Computed values

Measurements on VOCl (Pmmn) find an ordered moment of 1.3 μB (for V, 2 K, neutron powder diffraction).
Task: estimate the rVV10 result for VOCl (space group Pmmn, orthorhombic).
Answer: μ_spin(V) 1.46 μ_B

Task: estimate the r2SCAN meta-GGA result for A15 V₃Sn.
Answer: μ_spin(V) 1.51 μ_B

Q: What does PBE+D3 give for Magnéli phase V₄O₇?
A: The μ_spin(V) is 1.24 μ_B.

Q: What does r²SCAN+D3 give for Ru2VSi (space group Fm-3m)?
A: The μ_spin(V) is 0.92 μ_B.

Task: estimate the PBE+D3 result for body-centered cubic V.
Answer: μ_spin(V) 0.00 μ_B

Task: estimate the AM05 result for Magnéli phase V5O9 (space group P-1).
Answer: μ_spin(V) 1.19 μ_B

As measured, V2O3 (R-3c) has an ordered moment of 1.2 μB (for V).
Q: What does RPBE give for corundum-type V₂O₃?
A: The μ_spin(V) is 1.25 μ_B.

Q: What does r²SCAN+rVV10 give for A15 V₃Ge?
A: The μ_spin(V) is 0.12 μ_B.

Task: estimate the r2SCAN meta-GGA result for the V-Au compound VAu₂ (space group Cmcm, orthorhombic).
Answer: μ_spin(V) 2.22 μ_B

Task: estimate the rVV10 result for the vanadium oxide V₆O₁₃ (space group C2/m, monoclinic).
Answer: μ_spin(V) 0.72 μ_B and μ_spin(O) 0.10 μ_B

Task: estimate the vdW-DF2 result for rock-salt VO (space group Fm3̄m, cubic).
Answer: μ_spin(V) 1.92 μ_B